MoIn2O4 in C2/c was studied in PBE, where its density equals 3.38 g/cm³, its energy above competing phases equals 37 meV/atom and its cohesive energy equals 4.88 eV/atom.

Within PBE, PtTa3B4 in P-6m2 is found to have a calculated band gap of 0.00 eV.

OsOCl3 in P42/mnm was studied in r2SCAN+rVV10, where its density equals 5.03 g/cm³ and its cohesive energy equals 3.89 eV/atom.

CsYCdTe3 in R3m was studied in r2SCAN, where its net magnetic moment equals 0.00 μB per atom.

CsMnP in P4/nmm was studied in r2SCAN, where its largest atomic moment equals 3.79 μB, its magnetisation equals 0.00 T, its size of the spin polarisation at Fermi level equals 0.0 % and its lead of parallel spins over the best other order equals -368 meV per magnetic atom.

Within r2SCAN, Fe2IrO6 in P42/mnm is found to have a density of 7.28 g/cm³, a cohesive energy of 4.97 eV/atom and a states at Fermi level of 0.29 per eV per atom.

Within r2SCAN+rVV10, Cs3Sb7 in P21 is found to have a formation energy of -0.34 eV per atom.

Cu2Ag3KS3 in P63/mcm was studied in r2SCAN+rVV10, where its calculated band gap equals 0.00 eV.

In experiments on SrS (Fm-3m), the formation enthalpy is -472.4 kJ/mol (298 K). Within HSE06, rock-salt SrS in Fm-3m is found to have a formation energy of -2.33 eV per atom.

SnOs5Nb2B2 in P4/mbm was studied in PBE, where its density equals 15.27 g/cm³, its energy above competing phases equals 111 meV/atom, its cohesive energy equals 7.38 eV/atom and its states at Fermi level equals 0.45 per eV per atom.

Cs2Se in Pbca was studied in HSE06 under pressure (with r2SCAN's cells and pressures), where its least direct HSE06 gap's slope with the logarithm of the volume equals -2.97 eV.

MnAg2Cs2Te4 in C222 was studied in r2SCAN, where its density equals 5.40 g/cm³, its energy above competing phases equals 67 meV/atom, its cohesive energy equals 2.81 eV/atom and its states at Fermi level equals 0.47 per eV per atom.

Within r2SCAN, Cu2TlIBr2 in Cmcm is found to have a volume of 28.8 Å³ per atom.

Within r2SCAN, CoNi5Ga in Cm is found to have a density of 9.19 g/cm³, an energy above competing phases of 52 meV/atom, a cohesive energy of 4.52 eV/atom and a states at Fermi level of 1.10 per eV per atom.

EuCdPH in R-3m was studied in r2SCAN, where its volume equals 20.3 Å³ per atom.

Measurements on PbCsI3 (Pnma) find a formation enthalpy of -538.9 kJ/mol (solution calorimetry in DMSO). Within r2SCAN, gamma-PbCsI3 is found to have a formation energy of -1.21 eV per atom.

Cl4O2F6 in P-1 was studied in r2SCAN+rVV10, where its density equals 2.38 g/cm³ and its cohesive energy equals 1.86 eV/atom.

Within r2SCAN, Cr3Mo2Si in P63/mmc is found to have a density of 8.11 g/cm³, an energy above competing phases of 143 meV/atom, a cohesive energy of 4.45 eV/atom and a states at Fermi level of 0.86 per eV per atom.

Within PBE, LaPS in P21/m is found to have a formation energy of -1.67 eV per atom.

Fe3CoO6 in Pc was studied in r2SCAN+U, where its largest atomic moment equals 3.89 μB, its magnetisation equals 0.00 T and its lead of parallel spins over the best other order equals -201 meV per magnetic atom.

Within HSE06, LuKO2 in R-3m is found to have a calculated least direct gap of 5.38 eV and a density of 6.65 g/cm³.

Within PBE, Cs2Cu2TiSe4 in P42/mcm is found to have a calculated band gap of 1.38 eV.

Within r2SCAN, ZrSc2Si2 in Pmc21 (treated as non-magnetic) is found to have a density of 4.14 g/cm³, a cohesive energy of 5.43 eV/atom and a states at Fermi level of 0.86 per eV per atom.

Within PBE, AgF4 in R-3m is found to have a formation energy of -0.78 eV per atom.